DFT results

crystal, space group, case, functional, remark, result, experiment
Ca2Sb2S5, "P21/c, No. 14", "antimony-on-calcium antisite defect, 4e (0.11, 0.22, 0.31)", DFT-HSE06, -, (1+/0) defect level above the top of the valence band 1.69 eV; donor ionization energy (1+/0) 0.45 eV; acceptor ionization energy (0/1-) 1.69 eV; (0/1-) defect level below the bottom of the conduction band 0.45 eV; (1-/3-) defect level above the top of the valence band 2.10 eV; (1-/3-) defect level below the bottom of the conduction band 0.04 eV, -
luzonite-type InGa3P4, -, phosphorus self-interstitial, r2SCAN with HSE06 band edges, -, N_unpaired (q = +3) 0.00; N_unpaired (q = +1) 0.00; N_unpaired (q = 0) 1; N_unpaired (q = -1) 0.00, -
YF3, P-3c1, Hf on Y's site, r2SCAN with HSE06 band edges, further charges may be stable, photoluminescence linewidth at 300 K for recombination of a valence-band hole with the defect in charge state 0 0.84 eV, -
Sr2YTaO6, "P21/c, No. 14", "(010)-oriented surface, terminated by O over O and SrO", DFT-r2SCAN, -, ESS − EV (filled surface states) 0.61 eV; scalar surface stress ½ Tr f (positive if tensile) 0.9 N/m, -
SbN2F5, "Immm, No. 71", "(010)-oriented surface, terminated by 2 F over N", r2SCAN+rVV10, -, surface energy per unit area 0.09 J/m², -
cubic BN, -, pair made of a boron vacancy and nitrogen-site sulfur, DFT-r2SCAN, v_B(-3) may not be converged, Eb (energy cost of separating the pair) for (S_N–V_B)[2-] formed from S_N[1+] + V_B[3-] 4.30 eV, -
Ni0.5Fe0.5TiO3, R-3, random alloy, r2SCAN+U, -, mean nearest-neighbor Ni–O bond distance 2.09 Å; mean nearest-neighbor Fe–O bond distance 2.13 Å, -
LaB6, "Pm-3m, No. 221", "(100)-oriented surface, terminated by La over B", DFT-r2SCAN, -, electron work function 2.03 eV, "work function 2.68 eV (single crystal, (100) face, 300 K, field-emission retarding potential)"
FeCoAs, P-62m, "(10-10) surface, ending in Fe over As", DFT-r2SCAN, -, scalar surface stress ½ Tr f (positive if tensile) 0.5 N/m, -
MoN2, "P63/mmc, No. 194", nitrogen-site sulfur, DFT-HSE06, -, (1+/0) defect level above the top of the valence band 1.52 eV; donor ionization energy (1+/0) 0.05 eV, -
monoclinic Ga2O3, -, pair made of oxygen-site fluorine and oxygen-site carbon, DFT-r2SCAN, C_O–F_O(+5) may not be converged, metastable (5+/4+) defect level above the top of the valence band 0.97 eV, -
SrSiO3, "Pm-3m, No. 221", -, DFT-r2SCAN, -, calculated bandgap energy 3.77 eV, -
SiC, P63mc, "B on Si's site, site 2b at 1/3 2/3 0.06", r2SCAN with HSE06 band edges, further charges may be stable, N_unpaired (q = 0) 1; N_unpaired (q = -1) 0.00, -
Zn2MnPd2O8, "C2/m, No. 12", "(100)-oriented surface, terminated by Zn over 4 O, from the bulk band edges", DFT-r2SCAN, -, valence band maximum below the vacuum level 6.72 eV, -
Sc3MnGa3Ge2, "P-62m, No. 189", -, DFT-r2SCAN, -, net magnetic moment μ 0.00 μ_B/atom, -
Pr11Ni4In9, Cmmm, "(110) surface, ending in half a plane of Pr over PrIn", DFT-r2SCAN, -, surface energy per unit area 0.93 J/m², -
Ba8NiPdAu2, "P2/m, No. 10", "(010)-oriented surface, terminated by half a layer of Ba2Pd over Ba2Au", DFT-r2SCAN, -, electron work function 2.21 eV, -
Na2Si2O5, "P21/c, No. 14", "(10-2)-oriented surface, terminated by Na over 2 O, from the bulk band edges", DFT-r2SCAN, -, valence band maximum below the vacuum level 6.72 eV, -
Ag2F5, P-1, "(001) surface, ending in F over F and F, from the bulk band edges", DFT-HSE06, -, electron affinity 8.42 eV, -
KErO2, "R-3m, No. 166", erbium self-interstitial, r2SCAN with HSE06 band edges, further charges may be stable, number of unpaired spins in the +3 charge state (4f electrons not counted) 0.00; number of unpaired spins in the +2 charge state (4f electrons not counted) 1; number of unpaired spins in the +1 charge state (4f electrons not counted) 2, -
MoO2(TeO3), P21/c, -, r2SCAN+rVV10, -, energy above the hull (EAH) 16 meV atom⁻¹; cohesion energy 4.91 eV per atom; density 5.36 g cm⁻³; formation enthalpy with spin-orbit coupling -1.655 eV per atom, -
LaLu0.875Sc0.125O3, "Pnma, No. 62", random solid solution, DFT-HSE06, -, calculated band-gap energy (incl. SOC) 5.93 eV; calculated minimum direct band gap 6.23 eV; calculated Eg bowing factor 1.14 eV; bowing parameter b (with SOC) 1.40 eV, -
Ti2Ta2C3, C2/m, -, DFT-r2SCAN, -, NN Ti–C separation 2.11 Å; NN Ta–C separation 2.14 Å, -
AgIn2AsS2, "I-4m2, No. 119", "sulfur-on-arsenic antisite defect, in the growth environment that most promotes this defect", r2SCAN+rVV10 with HSE06 band edges, -, formation energy (EF = Eg/2) -0.04 eV, -
BaLaCuTe3, "Pnma, No. 62", "(101)-oriented surface, terminated by Cu over Te and Te", r2SCAN+rVV10, -, ESS − EV (filled surface states) 0.37 eV; scalar surface stress ½ Tr f (positive if tensile) 0.6 N/m, -
Ba2MnZn2As2O2, I4/mmm, "(103) surface, ending in half a plane of MnO over Ba", DFT-r2SCAN, -, electron work function 2.00 eV, -
ZrSnSeS3, "Pmn21, No. 31", -, r2SCAN+rVV10, -, vertical distance between the top and bottom atoms of a layer 3.07 Å; basal spacing of the crystal 6.02 Å; shortest interlayer contact distance d_min 3.62 Å, -
Ni3Sb4O6F6, "I-43m, No. 217", "(100)-oriented surface, terminated by half a layer of O2F2 over 2 Sb", r2SCAN+U, -, surface energy per unit area 0.56 J/m², -
Ge, -, "Pd_i diffusion, charge state 0", DFT-HSE06, -, ΔEm for 3D migration 0.04 eV, -
NH4AlF4, "P42/mbc, No. 135", "(102)-oriented surface, terminated by half a layer of F over HF2, half a layer of F and 3 H, from the bulk band edges", r2SCAN+rVV10, -, electron affinity 1.42 eV, -
Sc4RhPt2Zn, "R-3m, No. 166", "(0001)-oriented surface, terminated by half a layer of Zn over Sc", DFT-r2SCAN, -, surface energy per unit area 1.37 J/m², -
Tb3Cu3Sb4, "I-43d, No. 220", "terbium-site magnesium, in the growth environment that most promotes this defect", r2SCAN with HSE06 band edges, -, formation energy (EF = Eg/2) 0.67 eV, -